{"formula": "LuFeO3", "sg": "#185", "case": "ε_[0001] = -1.6%, uniaxial", "xc": "CHGNet 0.3.0 (machine-learned potential)", "volume [Å³/atom]": 12.2, "experiment": "unstrained LuFeO3 (Pnma): volume 10.94 Å³/atom (diffraction)"}
{"formula": "HgGeNP", "sg": "#187", "case": "same cell size and shape as HgSiNP", "xc": "rev-vdW-DF2", "mean distance to the nearest neighbour [Å]": 2.192, "mean distance from the Ge site to its 3 nearest neighbours [Å]": 2.192}
{"formula": "Ir2PdNiSi4", "sg": "#6", "xc": "DFT-r2SCAN", "density of states within about 0.2 eV of the Fermi level [states/eV per atom]": 0.220}
{"formula": "lutetium dihydride", "sg": "#225", "case": "same cell size and shape as LaH2", "xc": "PET-OMat-S (machine-learned potential)", "shear modulus (Hill average) [GPa]": 29.39, "Young's modulus (Hill average) [GPa]": 57.68, "elastic constant C11 [GPa]": 56.20, "elastic constant C12 [GPa]": -0.30, "elastic constant C44 [GPa]": 30.18, "Poisson's ratio (Hill average)": -0.019}